{"formula": "AlCdCuTe3", "sg": "P222, No. 16", "case": "without spin polarization", "xc": "r2SCAN+rVV10", "volume per atom [Å³/atom]": 29.3}
{"formula": "ScZr8Co9Ni3Sn9", "sg": "P31m", "xc": "r2SCAN", "incompressibility [GPa]": 127}
{"formula": "CuNiZr", "sg": "Cmcm, No. 63", "case": "without spin polarization", "xc": "r2SCAN", "heat of formation [eV atom⁻¹]": -0.29}
{"formula": "ordered NiHf0.5Zr0.5S3", "sg": "R-3m, No. 166", "xc": "r2SCAN+rVV10", "magnetic moment per atom [μB/atom]": 0.00}
{"formula": "GaSnTi", "sg": "P4/nmm, No. 129", "xc": "r2SCAN", "volume per atom [Å³/atom]": 19.2}
{"formula": "CrO4Os", "sg": "P21/c, No. 14", "xc": "r2SCANh", "theoretical direct band gap [eV]": 1.45, "volumetric mass density [g/cm3]": 8.19}
{"formula": "InMo2N5Th", "sg": "P21/m, No. 11", "xc": "r2SCAN+rVV10", "volume per atom [Å³/atom]": 15.1}
{"formula": "Mg2Fe2Se5", "sg": "C2/m", "xc": "r2SCAN+rVV10", "volumetric mass density [g/cm3]": 4.42, "E_compound − E_competing phases [meV atom⁻¹]": 310, "crystal binding energy relative to isolated atoms [eV atom⁻¹]": 3.55, "total DOS at the Fermi energy [per eV per atom]": 0.26}
{"formula": "SSb4Te2", "sg": "R-3m, No. 166", "xc": "vdW-DF3-opt2", "heat of formation [eV atom⁻¹]": -0.12}
{"formula": "AlCoMn", "sg": "Imma, No. 74", "xc": "r2SCAN", "magnetic moment per atom [μB/atom]": 0.00}
{"formula": "rutile O2Ti", "xc": "r2SCAN+rVV10", "volume per atom [Å³/atom]": 10.3, "observed": "volume 10.38 Å³/atom (diffraction)"}
{"formula": "crocoite (CrO4Pb)", "case": "light: 405, lifetime: 1, gap: HSE06, bands: semilocal", "xc": "a photovoltaic cell's simulation (drift-diffusion, with HSE06's gap and AMSET on r2SCAN's bands)", "laser power converter efficiency at a wavelength of 405 nm [%]": 57.6, "Voc (405 nm laser) [V]": 2.19, "short-circuit current per unit incident power under 405 nm laser illumination [mA/W]": 305, "J–V curve fill factor at a laser wavelength of 405 nm [%]": 86}
{"formula": "Mo5NiP2", "sg": "I4/mcm, No. 140", "xc": "r2SCAN+rVV10", "volumetric mass density [g/cm3]": 9.03, "E_compound − E_competing phases [meV atom⁻¹]": 159, "crystal binding energy relative to isolated atoms [eV atom⁻¹]": 5.50, "total DOS at the Fermi energy [per eV per atom]": 0.61}
{"formula": "S", "sg": "R-3", "xc": "QSGW with the vertex", "vertex-corrected QSGW band gap [eV]": 3.87, "Eg^dir (QSGW + vertex) [eV]": 3.89, "observed": "S (Fddd): band gap 2.5 eV"}
{"formula": "Sc2Se3", "sg": "Immm, No. 71", "xc": "r2SCAN+rVV10", "magnetic moment per atom [μB/atom]": 0.00}
{"formula": "La2PdS5", "sg": "P21, No. 4", "xc": "r2SCAN+rVV10", "volumetric mass density [g/cm3]": 5.22, "crystal binding energy relative to isolated atoms [eV atom⁻¹]": 5.23}
{"formula": "H3Pr", "sg": "Pnnm, No. 58", "case": "(011) surface plane", "xc": "r2SCAN", "specific surface energy [J/m^2]": 0.58}
{"formula": "Bi2CuInO6", "sg": "Pbca, No. 61", "xc": "HSE06+D3", "volume per atom [Å³/atom]": 13.3}
{"formula": "B2OS2", "sg": "P-3m1", "case": "no spin", "xc": "r2SCAN+rVV10", "volume per atom [Å³/atom]": 12.9}
{"formula": "La2O5Zr", "sg": "Pnma, No. 62", "xc": "r2SCAN", "heat of formation [eV atom⁻¹]": -3.74}
{"formula": "ORhSe", "sg": "Iba2, No. 45", "xc": "r2SCAN+rVV10", "total DOS at the Fermi energy [per eV per atom]": 0.487}
{"formula": "Ca2TiF6", "sg": "P-31m", "xc": "r2SCAN+U", "remark": "the magnetic order is undecided", "magnetic moment per atom [μB/atom]": 0.22}
{"formula": "Ag2LiO4V", "sg": "C2221, No. 20", "xc": "r2SCAN", "heat of formation [eV atom⁻¹]": -1.67}
{"formula": "S5SbScSn", "sg": "P21/m, No. 11", "xc": "r2SCAN+rVV10", "heat of formation [eV atom⁻¹]": -0.96}
{"formula": "F9MnTi2", "sg": "P-3m1, No. 164", "xc": "the RPA on a reaction (on r2SCAN's orbitals, with some energies from r2SCAN)", "remark": "from its rivals", "RPA-calculated mean Li half-cell voltage on discharge to 1.5 V [V]": 2.05}
{"formula": "F2Ni6O5", "sg": "R-3m, No. 166", "xc": "r2SCAN+U+rVV10", "heat of formation [eV atom⁻¹]": -1.45}
{"formula": "Cm6NiSb2", "sg": "Immm", "xc": "r2SCAN", "volumetric mass density [g/cm3]": 11.75, "E_compound − E_competing phases [meV atom⁻¹]": 88, "crystal binding energy relative to isolated atoms [eV atom⁻¹]": 4.18, "total DOS at the Fermi energy [per eV per atom]": 0.65}
{"formula": "Fe2GeO5", "sg": "P2/m, No. 10", "xc": "HSE06", "theoretical band gap [eV]": 2.09}
{"formula": "Sc2ZrSnO6", "sg": "P1", "xc": "r2SCAN", "volumetric mass density [g/cm3]": 5.21, "crystal binding energy relative to isolated atoms [eV atom⁻¹]": 6.63}
{"formula": "GaZr3N5", "sg": "C2/m", "xc": "r2SCAN", "magnetic moment per atom [μB/atom]": 0.00}
{"formula": "CsCuFe2Se4", "sg": "Pma2, No. 28", "xc": "HSE06", "theoretical direct band gap [eV]": 1.88, "theoretical band-gap energy (incl. SOC) [eV]": 1.50}
{"formula": "Bi3ScSn2", "sg": "Pm, No. 6", "xc": "r2SCAN+rVV10", "theoretical band gap [eV]": 0.00}